compound & space group & case & theory & result & observed \\
\hline
trigonal YScGaN$_3$ & No. 156 & - & GW (G₀W₀@PBEsol) & theoretical smallest direct gap 2.685 eV & - \\
anatase-type SnO$_2$ & No. 141 & pressurized to 9 GPa & r²SCAN & theoretical smallest direct gap 3.265 eV & SnO2 (P42/mnm) at ambient pressure: band gap 3.6 eV (bulk) \\
InGaAl₂O₆ & R3, No. 146 & - & HSE06@PBE & theoretical smallest direct gap 4.771 eV & - \\
CdS & P63mc & - & PBEsol & theoretical smallest direct gap 0.927 eV & CdS (zincblende, F-43m): band gap 2.4 eV (300 K, direct) \\
HfZrO4 & Pc & +0.5% biaxial strain in the (010) plane & HSE06@PBE & theoretical smallest direct gap 5.771 eV & - \\
tetragonal BiScAl$_2$O$_6$ & No. 121 & pressurized to 4 GPa & LDA & theoretical smallest direct gap 2.387 eV & - \\
monoclinic NiPS$_3$ & No. 12 & +1.5% equibiaxial strain in (001) & r2SCAN0 & theoretical smallest direct gap 4.218 eV; largest spin moment on one atom 1.652 μB & NiPS3 (C2/m): optical gap 1.8 eV (roughly, the onset of absorption above weak d–d peaks, between 10 and 400 K, by spectroscopic ellipsometry, on a single crystal); unstrained NiPS3 (monoclinic layered honeycomb, C2/m): ordered moment 1.05 μB (for Ni, quoted from earlier experiment) \\
SrYGaO4 & I4mm & at 4 GPa & HSE06@PBE & theoretical smallest direct gap 5.947 eV & - \\
orthorhombic AlB$_3$N$_4$ & No. 25 & pressurized to 2 GPa & HSE06 & theoretical smallest direct gap 4.163 eV & - \\
tetragonal AgO$_4$I & No. 121 & - & PBEsol+D3(BJ) & theoretical smallest direct gap 0.850 eV & - \\
rhombohedral InGaMgO$_4$ & No. 160 & - & LDA & theoretical smallest direct gap 2.179 eV & - \\
orthorhombic ordered In$_{0.75}$Ga$_{0.25}$P & No. 38 & -0.75% equibiaxial strain in (001) & HSE06@PBE & theoretical smallest direct gap 1.349 eV & In0.75Ga0.25P (P63mc): band gap 1.6 eV (nanostructure, 10 K, photoluminescence assigned to band-to-band emission) \\
rhombohedral ScIn$_2$AlO$_6$ & No. 146 & - & RPBE & theoretical smallest direct gap 2.794 eV & - \\
hexagonal LaH$_2$F & No. 191 & [11$\bar{2}$0] axis strained uniaxially by -1% & MS2 & theoretical smallest direct gap 2.909 eV & - \\
monoclinic ordered Sn$_{0.75}$Ge$_{0.25}$Se & No. 6 & -1% equibiaxial strain in (001) & rev-vdW-DF2 & theoretical smallest direct gap 0.757 eV & - \\
monoclinic SnGe$_3$Si$_2$N$_8$ & No. 6 & [001]–[010] shear strain: +3% & HSE06@PBE & theoretical smallest direct gap 3.473 eV & - \\
rhombohedral Pb$_7$S$_4$Se$_3$ & No. 166 & - & AM05 & theoretical smallest direct gap 0.242 eV & - \\
HfTi3O8 & Cm & +6.75% shear strain between [100] and [010] & HSE06 & theoretical smallest direct gap 4.617 eV & - \\
B2AsSb & R3m & on the lattice of B2PSb & r²SCAN & theoretical smallest direct gap 1.987 eV & - \\
hexagonal NaSnN & No. 186 & uniaxial strain ∥ [0001]: -3%, transverse dimensions constant & GW (G₀W₀@PBE) & theoretical smallest direct gap 1.900 eV & - \\
tetragonal ZrO$_2$ & No. 137 & [110] axis strained uniaxially by -1.5% & GW (G₀W₀@PBE) & theoretical smallest direct gap 5.633 eV & ZrO2 (tetragonal, P42/nmc): smallest direct gap 5.87 eV (film, nanostructure, 5 nm layers in Al2O3 nanolaminate, Al2O3 absorption subtracted, optical transmission and reflection) \\
monoclinic Na$_6$GeWO$_8$ & No. 3 & with the lattice vectors of Na$_6$SnWO$_8$ & PBEsol & theoretical smallest direct gap 3.020 eV & - \\
cubic perovskite NaNbO$_3$ & - & - & PBE+SOC & theoretical smallest direct gap 2.347 eV & NaNbO3 (Pbcm): smallest direct gap 4.45 eV (295 K, spectroscopic ellipsometry) \\
tetragonal Ga$_3$O$_4$Cl & No. 123 & - & HSE06@PBE & theoretical smallest direct gap 1.956 eV & - \\
cubic Cs$_2$CaZnBr$_6$ & No. 225 & - & PBE & theoretical smallest direct gap 2.493 eV & - \\
monoclinic YSc$_2$AlN$_4$ & No. 6 & with the lattice vectors of YGa$_2$AlN$_4$ & PBE & theoretical smallest direct gap 2.427 eV & - \\
Mg3Sb2 & P-3m1 & - & GW (G₀W₀@PBEsol) & theoretical smallest direct gap 1.648 eV & - \\
Sb2Te3 & - & sheet, +0.8% uniaxial strain along a shortest lattice vector & PBEsol & theoretical smallest direct gap 0.810 eV & - \\
K2NiF4-type Ba$_2$ZrO$_4$ & - & [110] axis strained uniaxially by +3% & HSE06@PBE & theoretical smallest direct gap 5.031 eV & - \\
antifluorite K$_2$Te & - & pressurized to 1 GPa & mBJ & theoretical smallest direct gap 4.186 eV & - \\
tetragonal PbZrO$_3$ & No. 99 & -0.75% equibiaxial strain in (001) & RPBE & theoretical smallest direct gap 2.812 eV & - \\
ScInAlN3 & I4mm & +1% uniaxial strain along [110] & PW91 & theoretical smallest direct gap 1.014 eV & - \\